Computed values

crystal, symmetry, system, method, remark, calculated smallest valence-to-conduction band gap at the same k-point [eV], expt.
sillimanite (Al2SiO5), Pnma, -, HSE06@PBE, -, 7.260, "band gap 9.1 eV (single crystal, XPS valence edge plus core-level electron energy loss onset)"
W3MoSe5Te3, Pm, -, GGA-PBE, -, 0.767, -
ordered ScIn0.5Ga0.5O3, P-3m1, -, GW (G₀W₀@PBE), -, 3.460, -
BiTaO4, Cmmm, -, GGA-PBEsol, -, 1.812, "BiTaO4 (P-1): band gap 3.06 eV (powder, UV-vis diffuse reflectance)"
GaN (gallium nitride), P6_3/mmc, -, HSE, -, 2.725, "GaN (wurtzite, P63mc): band gap 3.4 eV (at Γ)"
In2GaAlO6, R3, -, r²SCAN, -, 3.004, -
Cs2LiLaCl6 (CLLC), P4/mmm, under biaxial strain of -1% in the (001) plane, GGA-PBE, -, 3.478, -
AsI3 (arsenic triiodide), R-3, at 2 gigapascals, B3PW91, -, 3.055, -
Cs6AuCuO2, P-6m2, under biaxial strain of +0.5% in the (0001) plane, PBE+D3, -, 1.519, -
wurtzite AlN, P63mc, -2.25% uniaxial strain along [11-20], GW (G₀W₀@PBE), -, 5.675, "unstrained AlN (wurtzite, P63mc): band gap 6.2 eV (300 K, direct)"
Ga2SiO5, Pnnm, under biaxial strain of +0.5% in the (010) plane, HSE06@PBE, -, 4.907, -
InAl2As3, P3m1, -, GGA-PBE, -, 1.001, -
ordered Si2.25Ge0.75N4, P1, "-1.5% biaxial strain parallel to (100), zero out-of-plane strain", HSE06@PBE, -, 5.691, -
gamma-germanium nitride, -, -, LAK, -, 2.764, -
CaTiO3 (calcium titanate), Pm-3m, same cell size and shape as PbTiO3, GW (G₀W₀@LDA), -, 3.875, "unstrained CaTiO3 (orthorhombic perovskite, Pnma): smallest direct gap 3.5 eV (Gamma-Gamma, approximate)"
PbSrZr2O6, Amm2, -, vdW-DF2, -, 3.769, -
LaAlP2, P3m1, -, GW (G₀W₀@PBE), -, 1.481, -
SnSi5, I-4m2, -, GGA-PBEsol, -, 0.195, -
ordered GaTe0.5Se0.5, R3m, -, PBE+D2, -, 0.284, "GaTe0.5Se0.5 (alloy, monoclinic, C2/m): band gap 1.8 eV (nanostructure, photoluminescence)"
Al3As2Sb, Cm, under biaxial strain of +3% in the (001) plane, HSE06@PBE, -, 1.840, -
ordered AlSe0.5S0.5, -, "nanosheet, in-plane εxx = εyy = -1%", GGA-PBE, -, 2.708, -
BiSb3Se3Te3, R3m, "-2.25% biaxial strain in the (001) plane, other dimensions held", LDA, doubtful: the gap is so narrow that the bands may be crossed or inverted, 0.125, -
LaAgTa2O7, I-4m2, -, r²SCAN, -, 1.879, -
In4ScAlN6, P3m1, at 10 GPa, HSE, -, 1.932, -